Q: What does DFT-LDA give for K2O8IBr [I-4m2] (remark: doubtful: it includes the strain energy of another functional's geometry)?
A: The formation energy is -0.65 eV/atom.

Task: estimate the DFT-LDA result for V5In [Cmmm, orthorhombic].
Answer: density of states within about 0.2 eV of the Fermi level 0.770 states/eV per atom

Q: What does r²SCAN+D3(BJ) give for InAlSe3 [Cmc2_1, orthorhombic] (-1.5% biaxial strain in the (010) plane)?
A: The energy relative to the unstrained cell is 4.398 meV/atom and the mean in-plane stress, positive in tension is -1.842 GPa.

Q: What does r2SCAN meta-GGA give for ordered Ba0.5Sr0.5ZrO3 [P4/mmm, tetragonal] (remark: doubtful)?
A: The hole mass (harmonic mean over directions) is 1.276 m_e.

Task: estimate the B3PW91 result for Ca4TeSF4 [Cmmm] (+1.2% uniaxial strain along [010]).
Answer: computed smallest direct gap 4.014 eV and median energy of the optical transitions 7.240 eV

Task: estimate the DFT (PBEsol) result for Hf3Ge2 [P4/mbm, tetragonal] (+6.75% shear strain between [001] and [110]).
Answer: density of states within about 0.2 eV of the Fermi level 0.688 states/eV per atom, energy relative to the unstrained cell 29.20 meV/atom and shear stress 7.476 GPa

Q: What does SevenNet-l3i5 (machine-learned potential) give for Cs2YScSe4 [P-3m1, trigonal] (remark: without LO-TO splitting)?
A: The highest zone-center phonon frequency is 237 cm-1.

Task: estimate the PBEsol+SOC result for MgFeO2 [P4/mmm, tetragonal].
Answer: density of states within about 0.4 eV of the Fermi level 0.580 states/eV per atom, largest spin moment on one atom 3.566 μB and largest orbital moment on one atom, in size 0.079 μB

Task: estimate the LAK result for Ti3W3Al2C4 [P3m1, trigonal] (remark: doubtful: it includes the strain energy of another functional's geometry).
Answer: formation energy -0.51 eV/atom

Task: estimate the PET-OMat-S (machine-learned potential) result for Fe5PtZnNi3 [P4mm, tetragonal].
Answer: bulk modulus 152 GPa

Q: What does r2SCAN meta-GGA give for Cd6S2SeTe3 [P3m1, trigonal]?
A: The volume is 30.7 Å³/atom.

Q: What does r2SCAN meta-GGA give for Pb3SnMgTe5 [R3m, rhombohedral]?
A: The mean electron effective mass is 0.15 m_e.

Q: What does DFT (PBEsol) give for Cu3AuMg6 [Amm2, orthorhombic]?
A: The volume is 17.0 Å³/atom.

Q: What does HISS give for beta-Mg2V2O7 (+1% uniaxial strain along [010], other dimensions held) (remark: doubtful)?
A: The mean electron effective mass is 4.47 m_e.

Q: What does PET-OMat-S+D3(BJ) (machine-learned potential) give for MgAgAlSe3 [Cm, monoclinic]?
A: The shear modulus (Hill average) is 14.04 GPa, the Young's modulus (Hill average) is 38.80 GPa, the Poisson's ratio (Hill average) is 0.382, the longitudinal speed of sound in a polycrystal is 4.083 km/s, the transverse speed of sound in a polycrystal is 1.782 km/s and the elastic Debye temperature is 205.5 K.

Q: What does GFN1-xTB (tight binding) give for Co2Ni3Si10 [Immm, orthorhombic] (+1.2% biaxial strain in the (001) plane)?
A: The energy relative to the unstrained cell is 1.779 meV/atom and the mean in-plane stress, positive in tension is 1.657 GPa.

Q: What does r²SCAN+D3(BJ) give for SbCl5 [P2_1/c, monoclinic]?
A: The hole mass (harmonic mean over directions) is 2.307 m_e.

Task: estimate the DFT (PBEsol) result for Ru3PtAl4 [R-3m, rhombohedral].
Answer: formation energy -0.79 eV/atom

Task: estimate the r²SCANh result for NiTa2Br12 [P-1, triclinic].
Answer: largest spin moment on one atom 1.590 μB

Task: estimate the r2SCAN meta-GGA result for ordered MgMo0.75W0.25N2 [Imm2, orthorhombic].
Answer: hole mass (harmonic mean over directions) 0.410 m_e

Task: estimate the WC result for MnIr2Ge [Fm-3m, cubic] (on the lattice of ZnIr2Ge).
Answer: density of states within about 0.2 eV of the Fermi level 0.632 states/eV per atom, mean Fermi velocity 3.167 10⁵ m/s, spin polarisation near the Fermi level 4.50 % and largest spin moment on one atom 3.498 μB

Task: estimate the AM05 result for Cr2Rh2C [R-3m, rhombohedral].
Answer: density of states within about 0.2 eV of the Fermi level 0.898 states/eV per atom

Task: estimate the r2SCAN meta-GGA result for CoPdNi4 [C2/m] (+3% uniaxial strain along [100]).
Answer: net magnetic moment 0.89 μB/atom

When unstrained Fe0.3333Co0.3333Ni0.3333 (alloy, Fm-3m) is measured, the saturation moment per atom is 1.7 μB (5 K, SQUID magnetometry).
Q: What does DFT (PBEsol) give for FeCoNi [Amm2, orthorhombic] (on the lattice of FePtNi)?
A: The net magnetic moment is 1.70 μB/atom.